## monoclinic BiLi₂S₄Sc in C2/m
mBJ results
remark: doubtful
average electron effective mass: 1.12 m_e

## cubic strontium titanium trioxide in Pm3̄m
DFT (LDA) results
lattice parameter a: 3.862 Å
crystal density: 5.291 g cm⁻³
mean NN distance: 2.091 Å
minimum distance from Sr to its nearest neighbors: 2.731 Å
largest Sr–ligand distance in the first coordination shell: 2.731 Å
expt.: a = 3.905 Å (cubic perovskite, single crystal, XRD), density 5.117 g/cm³ (single crystal)

## trigonal CoCu₂ in P3̄m1, at 4 gigapascals
EAM (force field) results
cell volume per atom: 11.3 A^3/atom

## tetragonal Pb₃SnTe₄ in P4/mmm
DFT-PBEsol results
lattice parameter a: 4.527 Å
lattice parameter c: 12.84 Å
crystal density: 7.892 g cm⁻³
mean NN distance: 3.188 Å

## orthorhombic As₂OSi₂ in Cmc2₁
DFT-PBE results
ε(0): 11.1

## trigonal AlCu₂O₄Sc in P3̄m1, lattice parameters set to Cu₂GaAlO₄ values
PW91 results
calculated minimum vertical band gap: 2.131 eV

## monoclinic BiN₄NbZn₂ in Pm
PET-OMAD-S (machine-learned potential) results
min. optical phonon freq. at Γ (imag. as negative): 72.01 1/cm

## orthorhombic Fe₃Ni₅ in Pmm2
MEAM (force field) results
cell volume per atom: 11.4 A^3/atom